B4 Cr1 Zr1 (Cmmm) | r²SCAN | volume per atom 9.1 Å³/atom
O4 Pr4 Se3 (Amm2) | r²SCAN | volume per atom 20.6 Å³/atom [lab value: volume 20.11 Å³/atom (293 K, diffraction)]
Ca2 H6 Rh1 (Fm-3m) | r²SCAN | enthalpy of formation -0.65 eV/atom
Ag2 Al1 In1 Te4 (I-4) | an optimally tuned hybrid (PBE-based) | tuned fraction of short-range exact exchange 32.5 % | spread Ω of the Wannier function used in the optimal tuning 3.15 Å²